DFT results

| crystal | space group | case | functional | remark | result | lab value |
|---|---|---|---|---|---|---|
| cubic BaZrO3 | Pm-3m | started as Pm-3m | MACE-MPA-0 (machine-learned potential) | - | arithmetic mean of the Voigt and Reuss shear moduli 85.49 GPa; E_VRH 215.5 GPa; C11 285.3 GPa; C12 81.92 GPa; C44 76.13 GPa; Voigt-Reuss-Hill Poisson ratio ν_VRH 0.260 | shear modulus 103 GPa, Young's modulus 240.5 GPa (polycrystal, 96% dense, 298 K), Poisson's ratio 0.237 (polycrystal, 96% dense, 298 K) |
| InGaAsBi | Pmm2 | - | WC | - | arithmetic mean of the Voigt and Reuss shear moduli 20.34 GPa; E_VRH 53.38 GPa | - |
| Sr2ZrPbO6 | P4/mmm | - | WC | - | arithmetic mean of the Voigt and Reuss shear moduli 77.21 GPa; E_VRH 195.9 GPa; C11 241.8 GPa; C12 116.2 GPa; C13 67.06 GPa | - |
| Hg4SSe3 | Pm | - | Stillinger-Weber (force field) | - | arithmetic mean of the Voigt and Reuss shear moduli 20.02 GPa; E_VRH 53.59 GPa | - |
| Ga5AlSb6 | Cm | - | PET-OMat-S (machine-learned potential) | - | arithmetic mean of the Voigt and Reuss shear moduli 27.59 GPa; E_VRH 68.50 GPa; Voigt-Reuss-Hill Poisson ratio ν_VRH 0.241; empirical-model Hv 4.166 GPa; longitudinal acoustic velocity (polycrystalline average) 3.989 km s⁻¹; transverse elastic wave velocity in the polycrystal 2.329 km s⁻¹ | - |
| TiCoBi | F-43m | - | MACE-MPA-0 (machine-learned potential) | - | arithmetic mean of the Voigt and Reuss shear moduli 59.11 GPa; E_VRH 156.7 GPa; C11 245.2 GPa; C12 102.2 GPa; C44 52.04 GPa; Voigt-Reuss-Hill Poisson ratio ν_VRH 0.326 | - |
| PtHgO2 | P2_1/c | - | SevenNet-0 (machine-learned potential) | doubtful: it relaxed to a cell whose proportions differ from the given one's by over 8% | arithmetic mean of the Voigt and Reuss shear moduli 17.46 GPa; E_VRH 48.46 GPa | - |
| YSc2GaN4 | I4/mmm | on the lattice of YSc2InN4 | DFT-PBEsol | - | arithmetic mean of the Voigt and Reuss shear moduli 100.0 GPa; E_VRH 245.3 GPa; C11 270.8 GPa; C12 84.34 GPa; C13 107.2 GPa | - |
| cubic diamond (C) | - | - | DFT (LDA) | - | arithmetic mean of the Voigt and Reuss shear moduli 547.1 GPa; E_VRH 1184 GPa; C11 1112 GPa; C12 152.1 GPa; C44 597.2 GPa | shear modulus 530 GPa (diamond), Young's modulus 1000 GPa (diamond), C11 1075 GPa (diamond, single crystal, GHz-ultrasonic interferometry), C12 125 GPa (cubic, single crystal), C44 576 GPa (diamond, single crystal, 298 K, adiabatic) |
| Cd2InVAs4 | I-4 | - | PET-OMAD-S (machine-learned potential) | - | arithmetic mean of the Voigt and Reuss shear moduli 12.93 GPa; E_VRH 36.19 GPa; C11 74.40 GPa; C12 54.66 GPa; C13 52.92 GPa; C33 68.71 GPa | - |
| In2Au2SbAs2P | Pmm2 | - | PET-OMat-S (machine-learned potential) | - | arithmetic mean of the Voigt and Reuss shear moduli 5.84 GPa; E_VRH 16.85 GPa | - |
| zincblende SiGe | - | - | DFT (LDA) | - | arithmetic mean of the Voigt and Reuss shear moduli 62.49 GPa; E_VRH 150.8 GPa; ΔE relative to P3m1 5.17 meV per atom; Voigt-Reuss-Hill Poisson ratio ν_VRH 0.207; empirical-model Hv 9.436 GPa | - |
| PdCuNiSn | Pmn2_1 | - | MACE-MPA-0 (machine-learned potential) | - | arithmetic mean of the Voigt and Reuss shear moduli 41.81 GPa; E_VRH 113.9 GPa; Voigt-Reuss-Hill Poisson ratio ν_VRH 0.362; longitudinal acoustic velocity (polycrystalline average) 4.420 km s⁻¹; transverse elastic wave velocity in the polycrystal 2.053 km s⁻¹; Debye temperature (elastic) 282.1 K | - |
| Ir | - | - | GFN1-xTB (tight binding) | - | arithmetic mean of the Voigt and Reuss shear moduli 109.4 GPa; E_VRH 280.0 GPa; C11 350.1 GPa; C12 142.5 GPa; C44 113.3 GPa | shear modulus 209 GPa (fcc), Young's modulus 517 GPa (polycrystal, annealed), C11 609 GPa, C12 242 GPa (single crystal, 300 K), C44 256 GPa (fcc, 298 K) |
| H2CdO2 | P-3m1 | - | rev-vdW-DF2 | - | arithmetic mean of the Voigt and Reuss shear moduli 23.98 GPa; E_VRH 61.71 GPa; C11 110.4 GPa; C12 53.54 GPa; C13 23.06 GPa | - |
| CuAu-I ordered InGaAs2 | P-4m2 | - | vdW-DF | doubtful | arithmetic mean of the Voigt and Reuss shear moduli 27.16 GPa; E_VRH 68.20 GPa; C11 85.25 GPa; C12 19.13 GPa; C13 33.72 GPa; C33 74.92 GPa | - |
| Na2AgBi3S6 | C2/m | - | PET-MAD-S 1.6 (machine-learned potential) | doubtful: the cell is unstable against strain in DFT | arithmetic mean of the Voigt and Reuss shear moduli 17.13 GPa; E_VRH 45.96 GPa; Voigt-Reuss-Hill Poisson ratio ν_VRH 0.342; longitudinal acoustic velocity (polycrystalline average) 3.518 km s⁻¹; transverse elastic wave velocity in the polycrystal 1.725 km s⁻¹; Debye temperature (elastic) 201.7 K | - |
| cubic PbHfO3 | - | - | PBE+U | - | arithmetic mean of the Voigt and Reuss shear moduli 84.64 GPa; E_VRH 216.2 GPa; C11 312.1 GPa; C12 86.94 GPa; C44 69.83 GPa | - |
| Hg2Zn3S4Se | R3m | - | PET-OMAD-S (machine-learned potential) | - | arithmetic mean of the Voigt and Reuss shear moduli 23.36 GPa; E_VRH 62.54 GPa; C11 97.64 GPa; C12 45.51 GPa; C13 44.28 GPa; C33 120.2 GPa | - |
| MnS | Cmc2_1 | - | DFT-PBEsol | - | arithmetic mean of the Voigt and Reuss shear moduli 13.74 GPa; E_VRH 38.11 GPa; maximum atom-resolved spin moment 3.659 Bohr magnetons; Voigt-Reuss-Hill Poisson ratio ν_VRH 0.387; longitudinal acoustic velocity (polycrystalline average) 4.462 km s⁻¹; transverse elastic wave velocity in the polycrystal 1.917 km s⁻¹ | MnS (α, Fm-3m): ordered moment 5 μB (for Mn, low temperature, neutron diffraction) |
| Mg2SnGeN4 | Pc | - | PET-MAD-S 1.6+D3(BJ) (machine-learned potential) | - | arithmetic mean of the Voigt and Reuss shear moduli 77.08 GPa; E_VRH 195.8 GPa; Voigt-Reuss-Hill Poisson ratio ν_VRH 0.270; longitudinal acoustic velocity (polycrystalline average) 7.120 km s⁻¹; transverse elastic wave velocity in the polycrystal 3.996 km s⁻¹; Debye temperature (elastic) 567.1 K | - |
| TiTaN2 | R-3m | - | MACE-MPA-0 (machine-learned potential) | - | arithmetic mean of the Voigt and Reuss shear moduli 100.9 GPa; E_VRH 269.1 GPa; C11 412.9 GPa; C12 177.8 GPa; C13 229.0 GPa; C33 333.2 GPa | - |
| Zr2S3Se | P3m1 | - | DFT (LDA) | - | arithmetic mean of the Voigt and Reuss shear moduli 31.04 GPa; E_VRH 75.59 GPa; C11 142.4 GPa; C12 30.02 GPa; C13 12.26 GPa | - |
| Zr2Ti2Ge3Si5 | C2 | - | PET-OMat-S (machine-learned potential) | - | arithmetic mean of the Voigt and Reuss shear moduli 83.72 GPa; E_VRH 203.2 GPa; Voigt-Reuss-Hill Poisson ratio ν_VRH 0.213; longitudinal acoustic velocity (polycrystalline average) 6.505 km s⁻¹; transverse elastic wave velocity in the polycrystal 3.926 km s⁻¹; Debye temperature (elastic) 510.6 K | - |